Compound  Space group  System  Theory  Remark  Result  expt.
Zn8SeTe7  P3m1  -  DFT (r2SCAN)  -  electron effective mass 0.18 m_e  -
rhombohedral Pb$_{3}$Mg$_{2}$  R-3m, #166  sheared by +3.6% between the [0001] and [11-20] axes  DFT (r2SCAN)  -  energy relative to the unstrained cell -2.110 meV/atom; shear stress -0.373 GPa  -
hexagonal LiO  P63/mmc  -  DD-PBE0  -  theoretical smallest direct gap 5.850 eV  optical gap 3.0 eV (powder, 295 K, UV/Vis diffuse reflectance)
CuAgHgGeS3Te  P1  -  hybrid DFT (HSE06)  -  electron effective mass 0.12 m_e  -
orthorhombic ordered ZnS$_{0.75}$Se$_{0.25}$  Pmm2, #25  -  Stillinger-Weber (force field)  -  volume 20.7 Å³/atom  -
cubic BiLuSrBaO$_{6}$  F-43m, #216  -  DFT (PBEsol)  -  electron effective mass 0.29 m_e  -
hexagonal NaBC  P-6m2, #187  -  PET-OMat-S (machine-learned potential)  -  volume 9.6 Å³/atom  -
CsCl-type MnNi  -  +1.5% uniaxial deformation along [001]  DFT (LDA)  -  density of states within about 0.2 eV of the Fermi level 0.844 states/eV per atom; mean Fermi velocity 3.143 10⁵ m/s; spin polarisation near the Fermi level -58.87 %; largest spin moment on one atom 3.353 μB  -
orthorhombic Hg$_{3}$CdSTe$_{3}$  Amm2, #38  -  DFT (PBEsol)  -  shear modulus (Hill average) 13.60 GPa; Young's modulus (Hill average) 37.05 GPa; Poisson's ratio (Hill average) 0.362; longitudinal speed of sound in a polycrystal 2.928 km/s; transverse speed of sound in a polycrystal 1.362 km/s; elastic Debye temperature 143.9 K  -
SSeSn4Te2  #160  -  DFT (PBEsol)  without LO-TO splitting  highest zone-center phonon 189 cm-1  -
monoclinic Ge$_{4}$Sn$_{2}$S$_{4}$TeSe  Cm, #8  -1.5% biaxial strain parallel to (001), zero out-of-plane strain  DFT (PBEsol)  -  lowest optical phonon at the zone centre (negative if imaginary) 44.03 cm⁻¹  -
rhombohedral IrLa$_{6}$O$_{12}$  R-3, #148  under uniaxial strain of +2.4% in the [0001] direction, other dimensions fixed  hybrid DFT (HSE06)  -  theoretical band gap 2.29 eV  -
hexagonal Zr$_{6}$Si$_{2}$P  P-62m, #189  at the lattice parameters of Zr$_{6}$Al$_{2}$P  DFT (r2SCAN)  -  mean distance to the nearest neighbour 2.814 Å; mean distance from the Si site to its 9 nearest neighbours 2.927 Å  -
monoclinic Rh$_{2}$Mn$_{2}$Ca$_{2}$AsP$_{3}$  C2, #5  -  DFT (PBEsol)  doubtful: it relaxed to a cell whose proportions differ from the given one's by over 8%  volume 15.5 Å³/atom  -
Al5AsSb4  I-4  at 1.5 GPa  GW (G0W0@HSE06)  -  theoretical smallest direct gap 2.332 eV  -
Cu2Ga2Se3S  C2  -  DFT (PBEsol)  -  volume 20.6 Å³/atom  -